First-principles data

Compound & Space group & System & Theory & Remark & Result & observed \\
\hline
ZrLu3P4 & Pm-3m & - & PET-OMAD-S (machine-learned potential) & - & volume 19.4 Å³/atom & - \\
YSc2InN4 & Cm & +1.5% uniaxial strain along [100] & PBEsol & - & volume 12.4 Å³/atom & - \\
Li2TeO3 & Cc & +1% biaxial strain in the (100) plane, other dimensions held & PBE0@PBE & - & calculated band gap 4.56 eV & - \\
Zr3Sn3N8 & P-6 & - & PET-OMAD-S (machine-learned potential) & without LO-TO splitting & highest zone-center phonon 778 cm-1 & - \\
MnRb2F6 & Fm-3m & +1.6% biaxial strain in the (111) plane, other dimensions held & HSEsol & - & calculated band gap 5.58 eV & - \\
MnFe3B4 & Pm & +2% biaxial strain in the (001) plane & PBEsol & - & density of states within about 0.2 eV of the Fermi level 0.621 states/eV per atom; spin polarisation near the Fermi level -69.66 %; largest spin moment on one atom 1.581 μB; energy relative to the unstrained cell 8.904 meV/atom; mean in-plane stress, positive in tension 8.950 GPa & - \\
Y3Si6N11 & P4bm & +1% uniaxial strain along [001] & MACE-MPA-0+D3(BJ) (machine-learned potential) & - & volume 11.8 Å³/atom & - \\
cubic perovskite HfSrO3 & - & at 5 GPa & GW (G₀W₀@PBE) & - & calculated band gap 5.44 eV & HfSrO3 (cubic perovskite, Pm-3m) at ambient pressure: band gap = 6.1 eV \\
TiZrSe4 & P2/m & -0.5% biaxial strain in the (100) plane & LDA & - & volume 21.7 Å³/atom & unstrained TiZrSe4 (P2/m): volume = 23.13 Å³/atom (diffraction) \\
Ti2ZrHfO8 & Pm & - & PBEsol & - & calculated smallest direct gap 2.805 eV & - \\
Nb3HfO8 & C2/m & - & PBE & - & mean distance from the Nb site to its 6 nearest neighbours 2.061 Å & - \\
AlBaSiH & P3m1 & -1% biaxial strain in the (0001) plane & revPBE & - & calculated smallest direct gap 1.250 eV & - \\
Fe2C & Pnnm & - & LDA & - & density of states within about 0.2 eV of the Fermi level 0.795 states/eV per atom; spin polarisation near the Fermi level -54.13 %; largest spin moment on one atom 1.703 μB & - \\
VTi2CN2 & Imm2 & - & PBEsol & - & density of states within about 0.2 eV of the Fermi level 0.449 states/eV per atom & - \\
Zn4SnO5 & R3m & - & MACE-MPA-0 (machine-learned potential) & - & volume 13.5 Å³/atom & - \\
GeSi3 & R3m & -1.2% uniaxial strain along [0001] & PET-OMat-S (machine-learned potential) & - & energy relative to the unstrained cell 1.543 meV/atom; uniaxial stress, positive in tension -1.956 GPa & - \\
RbLaTa2O7 & P4/mmm & +3% biaxial strain in the (110) plane, other dimensions held & r2SCAN & - & mean distance to the nearest neighbour 2.131 Å; shortest distance from Ta to its first shell of neighbours 1.795 Å; longest distance from Ta to its first shell of neighbours 2.013 Å & - \\
Al4PAs3 & Cm & - & PBEsol & without LO-TO splitting & highest zone-center phonon 404 cm-1 & - \\
NbLaBa2O6 & C2/m & -1% biaxial strain in the (100) plane & PW91 & doubtful & hole mass (harmonic mean over directions) 1.843 m_e & - \\
AlNb3C2 & P63/mmc & - & optB88-vdW & - & density of states within about 0.4 eV of the Fermi level 0.297 states/eV per atom & - \\
AlGa3In2As6 & P3m1 & - & PBEsol & - & bulk modulus 64 GPa & - \\
PdCoFe2 & P4/mmm & -1% biaxial strain in the (001) plane & PBEsol & - & magnetic moment 1.89 μB/atom & - \\
Y2ScGaN4 & R-3m & -3% uniaxial strain along [1-100] & r2SCAN & doubtful & electron effective mass 0.39 m_e & - \\
hcp Ni & P63/mmc & -1.6% biaxial strain in the (11-20) plane & PBE & - & density of states within about 0.2 eV of the Fermi level 1.946 states/eV per atom; mean Fermi velocity 2.157 10⁵ m/s; spin polarisation near the Fermi level -83.01 %; largest spin moment on one atom 0.680 μB & unstrained Ni (Fm-3m): ordered moment = 0.62 μB (for Ni, neutron scattering) \\